La7In (Fm-3m) / r²SCAN / N(E) within ~0.2 eV of EF 1.343 states/eV per atom
tetragonal SnAuNi (I4/mmm, No. 139), -1.5% uniaxial strain along [100] / r²SCAN+rVV10 / calculated band-gap energy 0.00 eV
Ru2Al3 (I4/mmm), +2% uniaxial strain along [100] / HSE / atomic volume 13.5 Å³ per atom
monoclinic lead niobate (PbNb2O6) (C2/m, No. 12) / r²SCAN / static dielectric constant κ 29.3 [measured: PbNb2O6 (Amm2): static permittivity 225 (piezoelectric ceramic)]
hexagonal Al2CuSi (P63/mmc, No. 194) / GGA-PBEsol (remark: without LO-TO splitting) / highest phonon wavenumber at q = 0 (without LO–TO splitting) 324 1/cm
rock salt yttrium mononitride (Fm-3m, No. 225), -1.5% uniaxial strain along [001] / HISS / atomic volume 14.4 Å³ per atom [measured: unstrained YN (Fm-3m): volume 14.50 Å³/atom (diffraction)]
Ag2CuAsS4 (I-4) / r²SCAN / unit-cell edge length a 5.696 Å / unit cell dimension c 10.34 Å / crystallographic density Dx 4.774 g/cm³ / average nearest-neighbor distance ⟨dNN⟩ 2.312 Å
monoclinic CuGe2Sb2As (Cm, No. 8) / HSEsol / atomic volume 24.9 Å³ per atom